Computed values

Q: What does r2SCAN give for Ta2NbRuPt2 (Pmma, No. 51)?
A: The tantalum 5d density of states at the Fermi energy per eV per tantalum atom is 0.81, the niobium 4d density of states at the Fermi energy per eV per niobium atom is 0.80, the ruthenium 4d density of states at the Fermi energy per eV per ruthenium atom is 0.58 and the platinum 5d density of states at the Fermi energy per eV per platinum atom is 0.26.

Task: estimate the r2SCAN result for BaSrCaSeO6 (F-43m, No. 216).
Answer: DOS effective mass md* of the conduction band 0.55 mₑ, effective density of states in the conduction band at 300 K 1e+19 cm^-3, spacing of the two lowest CBs 2.31 eV, hole effective mass 2.5 mₑ, DOS effective mass m*_DOS (holes) 7.2 mₑ and effective density of states in the valence band at 300 K 4.9e+20 cm^-3

Q: What does r2SCAN give for Ca2CuF6 (Cmce, No. 64)?
A: The modulus of elasticity in shear is 40.8 GPa, the elastic modulus is 106 GPa, the Poisson's ratio is 0.30, the crystal density is 3.71 g/cm^3, the B is 85.6 GPa and the Ranganathan–Ostoja-Starzewski anisotropy index is 0.16.

Q: What does r²SCAN+rVV10 give for SiC6N4H8F6 (Cmmm, No. 65)?
A: The electric field gradient Vzz at Si is 2.68 ×10²¹ V/m², the (Vxx − Vyy)/Vzz at the Si site is 0.29, the electric field gradient Vzz at N is 7.13 ×10²¹ V/m², the (Vxx − Vyy)/Vzz at the N site is 0.69, the magnitude of e²qQ/h at the N site is 3.52 MHz and the highest N NQR frequency is 3.25 MHz.

Task: estimate the r2SCAN result for Ag5Au (Amm2, No. 38).
Answer: C11 171 GPa, C12 81.2 GPa, C13 77.5 GPa, C22 148 GPa, C23 101 GPa and C33 154 GPa

Task: estimate the r2SCAN result for Ni14RhZn (Amm2).
Answer: magnetisation μ0M 0.68 T and spin polarization at EF -72 %

Task: estimate the r2SCAN result for WPdPt14 (P4/mmm, No. 123).
Answer: Fermi-level density of states g(EF) in the presence of SOC 1.11 per eV per atom

Task: estimate the r2SCAN result for YBi2TaO7 (Imma, No. 74).
Answer: C44 95.6 GPa, C55 54.3 GPa and C66 76.0 GPa

Task: estimate the r2SCAN result for Zr4NbGa3 (I4/mcm, No. 140).
Answer: bulk modulus B0 123 GPa

Q: What does r2SCAN give for KGd2CuMo4O16 (C2/c, No. 15)?
A: The mean atomic volume is 13.5 Å³ per atom.
As measured, it has a volume of 13.63 Å³/atom (diffraction).

Task: estimate the r²SCAN+rVV10 result for C24H30B2N2O2 (P-1, No. 2).
Answer: C45 -0.3 GPa, C46 1.0 GPa and C56 -0.2 GPa

Task: estimate the r2SCAN result for Sc3Ni2Ga9 (Immm, No. 71).
Answer: bulk modulus B0 98 GPa